According to DFT-PBEsol, FeMnTa (Amm2) has a longest distance from Mn to its first shell of neighbours of 2.430 Å.
According to mBJ, AlCdGaS₄ (I-4) (biaxial ε∥ = -3%, (110) plane) has a mean electron mass of 0.33 electron masses.
According to DFT-PBEsol, CHf₂N (R-3m) (uniaxial strain ε = +1.5% along [0001]) has a density of states within about 0.2 eV of the Fermi level of 0.232 states/eV per atom, an energy relative to the unstrained cell of 3.491 meV/atom and a uniaxial stress, positive in tension of 6.394 GPa.
According to PET-OMat-S (machine-learned potential), Ti3NiSi4 (Pm) has a volume of 14.2 Å³ per atom.
At the GFN1-xTB (tight binding) level, a sheet of W2Se3S (+1% biaxial strain in its plane) shows a hole mass (harmonic mean over directions) of 0.770 m_e, an energy relative to the unstrained cell of 2.386 meV/atom and a mean in-plane stress, positive in tension of 1.217 N/m.
At the DFT-PBEsol level, Au₂NiSn (Fm-3m) shows an energy of formation of 0.04 eV per atom.
Experimentally, Na2Te (Fm-3m) has a = 7.329 Å (antifluorite) and a density of 2.93 g/cm³ (fluorite, X-ray). At the DFT-PBE level, Na2Te (Fm-3m) shows a lattice constant a of 7.340 Å, a density of 2.916 g/cm³, a mean distance to the nearest neighbour of 3.178 Å, a shortest distance from Na to its first shell of neighbours of 3.178 Å and a longest distance from Na to its first shell of neighbours of 3.178 Å.
At the DFT-PBE level, BaGeMg (P4/nmm) shows a density of states within about 0.2 eV of the Fermi level of 0.112 states/eV per atom.
At the DFT (LDA) level, AlZn (R-3m) shows a volume of 14.7 Å³ per atom.
According to PET-OMat-S (machine-learned potential), AlLa₂O₆Sc (I4/m) (remark: without LO-TO splitting) has a top optical phonon of 718 cm⁻¹.
According to DFT-PBE, Al₄Ba (I4/mmm) ((100) plane strained biaxially by -4.5%, remaining dimensions unchanged) has a mean distance to the nearest neighbour of 2.761 Å, a shortest distance from Ba to its first shell of neighbours of 3.417 Å and a longest distance from Ba to its first shell of neighbours of 3.567 Å.
According to GFN1-xTB (tight binding), Sn2GeSi5 (Cm) (remark: without LO-TO splitting) has a top optical phonon of 458 cm⁻¹.
At the TPSS level, AgRe (Cmmm) shows a density of states within about 0.2 eV of the Fermi level of 0.773 states/eV per atom and a mean Fermi velocity of 5.675 10⁵ m/s.
At the GFN1-xTB (tight binding) level, ordered Si₀.₅Ge₀.₅ (Cm) shows a calculated smallest direct gap of 0.444 eV.
At the DFT-r2SCAN level, CoLu₂O₆Ti (Fm-3m) shows a net moment of 0.10 μB per atom.
At the DFT-PBE level, C₄SiTa₃ (P-43m) (under +0.75% shear between [001] and [110]) shows a density of states within about 0.2 eV of the Fermi level of 0.540 states/eV per atom, an energy relative to the unstrained cell of 0.206 meV/atom and a shear stress of 0.665 GPa.
According to PET-OMat-S (machine-learned potential), CdPt3 (Pm-3m) has a volume of 16.5 Å³ per atom.
When Ga0.5Al1.5O3 (alloy, R-3c) is measured, the band gap is 7.88 eV (film, XPS energy-loss onset). According to DFT (LDA), ordered Ga₀.₅Al₁.₅O₃ (R-3) has a calculated smallest direct gap of 5.024 eV.
At the DFT-r2SCAN level, AlBN₂ (P-6m2) (pressurized to 4.5 GPa) shows a calculated band gap of 2.46 eV.
At the DFT-PBEsol level, In2Ga3N5 (R3m) (+2% biaxial strain in the (0001) plane) shows a strain normal to the (0001) plane of -1.012 %.
At the DFT-r2SCAN level, Ti2Ta2NbIr5 (P4/mmm) shows a calculated band gap of 0.00 eV.
As measured, Cd0.5Zn0.5S0.5Se0.5 (wurtzite, P63mc) has a band gap of 2.43 eV (film, 300 K, optical transmission). According to DFT-PBEsol, CdSSeZn (Pmm2) (uniaxial strain ε = +2.4% along [010]) has a calculated band gap of 0.85 eV.
At the PET-OMAD-S (machine-learned potential) level, HfMoN₂ (P-6m2) shows an energy of formation of -1.09 eV per atom.
According to DFT-PBE, C₈Si₇Zr (P3m1) has a mean electron mass of 0.96 electron masses.
At the DFT-PBEsol level, CoFeMnNi (Pmm2) (biaxial ε∥ = +1.6%, (001) plane) shows a lattice constant a of 2.476 Å, a lattice constant b of 3.530 Å, a lattice constant c of 4.846 Å, a density of 8.955 g/cm³, a mean distance to the nearest neighbour of 2.379 Å and a shortest distance from Co to its first shell of neighbours of 2.391 Å.
At the HSEsol level, Mg2TiGeO6 (R3) (on the lattice of Mg2SnGeO6) shows a calculated band gap of 4.58 eV.
At the PBE+D3(BJ) level, ordered In₀.₅Ga₀.₅S (P-6m2) (biaxial ε∥ = +0.75%, (0001) plane) shows a calculated smallest direct gap of 0.895 eV.
Measurements on AlN (phase not stated) at ambient pressure find a band gap of 6.2 eV (298 K, second group's measurement, ±0.1 eV, optical absorption). According to DFT-HSE06, AlN (aluminium nitride) (P-6m2) (pressurized to 3 GPa) has a calculated band gap of 1.23 eV.
At the DFT-PBE level, a sheet of PbBr2 (remark: doubtful) shows a hole mass (harmonic mean over directions) of 2.432 m_e.
At the DFT-PBEsol level, AuNaSe (P6₃/mmc) shows an energy of formation of -0.52 eV per atom.
At the AM05 level, CoCu (Pm-3m) shows a density of states within about 0.2 eV of the Fermi level of 0.840 states/eV per atom, a mean Fermi velocity of 3.219 10⁵ m/s, a spin polarisation near the Fermi level of -70.01 % and a largest spin moment on one atom of 1.436 μB.
According to DFT-PBE, CuZr (Cmcm) has a density of states within about 0.2 eV of the Fermi level of 0.927 states/eV per atom.